{"compound": "Ga5SiP2As3Sb", "space_group": "Cm, monoclinic", "system": "well-separated dopants", "method": "r2SCAN", "a [Å]": 13.88, "lattice parameter b [Å]": 8.118, "lattice constant c [Å]": 11.82, "d_min(Si–Si) [Å]": 5.654}
{"compound": "In2GaPAs2", "space_group": "P1", "method": "r2SCAN", "a [Å]": 5.889, "lattice parameter b [Å]": 7.226, "lattice constant c [Å]": 8.319}
{"compound": "chalcopyrite cadmium tin diarsenide", "system": "In-on-Cd substitution (In_Cd), 1-in-8 replacement", "method": "PBEsol", "remark": "doubtful: the k-mesh, or the interpolation on it, may be too coarse", "a [Å]": 6.175, "lattice constant c [Å]": 11.86}
{"compound": "Pb4Sn4S7Se", "space_group": "Pm, monoclinic", "method": "PBEsol", "a [Å]": 8.265, "lattice parameter b [Å]": 4.134, "lattice constant c [Å]": 11.70}
{"compound": "LaAuCu4", "space_group": "F-43m, cubic", "system": "Ag-on-Au substitution (Ag_Au), 1-in-4 replacement", "method": "r2SCAN", "a [Å]": 7.242, "avg. dopant–NN distance (16 neighbors) [Å]": 3.030, "atomic volume change ΔΩ/Ω_0 [%]": 0.166}
{"compound": "Sr4TiCoO8", "space_group": "Cmmm, orthorhombic", "method": "HSE06", "a [Å]": 5.387, "lattice parameter b [Å]": 12.47, "lattice constant c [Å]": 5.381}
{"compound": "WMo4S4Se6", "system": "As substituting for S (site 4 of 4) in a sheet, 25% As", "method": "r2SCAN", "a [Å]": 3.274, "lattice parameter b [Å]": 28.12, "thickness between the outermost atoms [Å]": 3.536, "avg. dopant–NN distance (3 neighbors) [Å]": 2.570, "per-atom area change ΔA/A_0 [%]": -0.036}
{"compound": "Hf2Zn3Ga", "space_group": "Pmm2, orthorhombic", "system": "Sn-on-Zn substitution (Sn_Zn) (next to 2 Ga and 1 Zn), 1-in-18 replacement", "method": "r2SCAN", "a [Å]": 3.163, "lattice parameter b [Å]": 4.294, "lattice constant c [Å]": 7.404, "avg. dopant–NN distance (3 neighbors) [Å]": 2.608, "atomic volume change ΔΩ/Ω_0 [%]": 1.386}
{"compound": "potassium iodate", "space_group": "R3, rhombohedral", "method": "r2SCAN", "a [Å]": 12.57, "lattice constant c [Å]": 7.797}
{"compound": "Ba2CoZnN", "space_group": "P4/mmm, tetragonal", "method": "r2SCAN", "a [Å]": 5.795, "lattice constant c [Å]": 3.523}
{"compound": "monoclinic BaIrO3", "space_group": "C2/m", "method": "r2SCAN", "a [Å]": 10.03, "lattice parameter b [Å]": 5.758, "lattice constant c [Å]": 15.15, "lattice angle β of the conventional cell [°]": 104.1, "measured": "a = 10.015, b = 5.748, c = 15.157 Å (monoclinic, ceramic, x-ray diffraction, on the paper's own axes)"}
{"compound": "CoI3", "space_group": "C2/m, monoclinic", "method": "r²SCAN+rVV10", "a [Å]": 6.643, "lattice parameter b [Å]": 11.51, "lattice constant c [Å]": 6.792, "crystal density [g/cm³]": 5.900, "average nearest-neighbor distance ⟨d_NN⟩ [Å]": 2.590, "lattice angle β of the conventional cell [°]": 107.6}